Simulation summary

Calculations on Si$_2$GeSn in P3m1 (at 2 GPa) with MACE-MPA-0 (machine-learned potential) yield a volume of 24.1 Å³/atom.
With PET-MAD-S 1.6 (machine-learned potential), we obtain for RuPt in P-6m2 (at 6 GPa) a volume of 14.1 Å³/atom.
With PET-OMat-S (machine-learned potential), we obtain for MoAl5 in P6322 a volume of 15.4 Å³/atom. As measured, it has a volume of 15.43 Å³/atom (diffraction).
Calculations on TiGe$_3$O$_8$ in C2/m with PET-OMAD-S+D3(BJ) (machine-learned potential) yield a volume of 9.5 Å³/atom.
Calculations on GaIn$_3$Sb$_4$ in Amm2 (+1.2% uniaxial strain along [010]) with PBEsol yield a volume of 33.3 Å³/atom.
Calculations on Co$_2$PtPd in Pmmm with EAM (force field) yield a volume of 13.0 Å³/atom.
Calculations on PbZrO3 in Amm2 (+0.5% biaxial strain in the (010) plane) with PET-OMat-S (machine-learned potential) yield a volume of 15.1 Å³/atom. Experiment gives unstrained PbZrO3 (Amm2) a volume of 14.36 Å³/atom (diffraction).
With PET-MAD-S 1.6 (machine-learned potential), we obtain for CoNiSi2 in P21 (+2% uniaxial strain along [001]) a volume of 10.8 Å³/atom.
Calculations on Pb2SnZr3O9 in P4/mmm with SevenNet-l3i5 (machine-learned potential) yield a volume of 14.9 Å³/atom.
Calculations on Ta$_2$O$_5$ in Cmmm (+1.5% biaxial strain in the (001) plane) with PET-MAD-S 1.6 (machine-learned potential) yield a volume of 14.2 Å³/atom. As measured, unstrained Ta2O5 (Pmmm) has a volume of 12.73 Å³/atom (diffraction).
With PET-OMat-S (machine-learned potential), we obtain for Ag$_2$Cu$_3$NiSn$_2$ in Pm a volume of 15.9 Å³/atom.
With r2SCAN, we obtain for In$_3$P$_2$As in P$\bar{3}$m1 a volume of 21.5 Å³/atom.
Calculations on NaInCl$_4$ in R$\bar{3}$m with PBE yield a volume of 25.0 Å³/atom.
With rigid-ion Morse (force field), we obtain for SnSiO$_4$ in P2$_1$ (+1.2% uniaxial strain along [100]) (remark: doubtful: it relaxed to a cell whose proportions differ from the given one's by over 8%) a volume of 14.7 Å³/atom.
With PBEsol, we obtain for Al$_3$P$_2$As in C222 (+2.4% biaxial strain in the (001) plane) a volume of 21.7 Å³/atom.
Calculations on FeNiB$_2$ in Pmn2$_1$ with PBE yield a volume of 7.9 Å³/atom.